Zn3PbSn2P6 (zinc lead tin phosphide) (P-4m2, tetragonal) was studied in PBE, where its volume equals 23.7 Å³ per atom.
Within PBEsol, LaB2O4Cl (P-1, triclinic) (at 8 GPa) is found to have a volume of 12.1 Å³ per atom. In experiments on LaB2O4Cl (P-1) at ambient pressure, the volume is 13.53 Å³/atom (diffraction).